SrGa2Br6 [R3] | r2SCAN+rVV10 | V/N: 33.5 Å³/atom
Mn5Co6Ga [Cmmm], j: 1.3, double counting: fixed, bands: r2scan, kelvin: 600, wavelength: 5000 | r2SCAN+DMFT at 600 K with J = 1.3 eV and a fixed double counting, paramagnetic, from the conductivity under 0.5 eV | plasma energy ħω_p from σ1(ω) below 0.5 eV in dynamical mean-field theory: 3.72 eV
BaNb2O6 [C222_1] | r2SCANh | theoretical VBM–CBM gap: 4.33 eV; vs experimental value: band gap 3.84 eV (powder, diffuse reflectance)
Hg4In3 [P-1] | r²SCAN | magnetic moment: 0.00 μ_B/atom
RbAu3Sn4 [P4/mmm] | the Boltzmann equation for a metal (r2SCAN, scaled by Ziman's formula, with PBEsol's spin-orbit correction) | electrical resistivity due to phonon scattering at 77 K in the Ziman approximation, using r2SCAN with any correction for spin-orbit interaction: 7.63 micro-ohm cm
Na3InS3 [C2/c] | r²SCAN | magnetic moment: 0.00 μ_B/atom
Ni3GaTe2 [P63/mmc] | r2SCAN+rVV10 | heat of formation: -0.31 eV per atom
Mn2VO5 [C2/c] | r²SCAN | magnetic moment: 0.00 μ_B/atom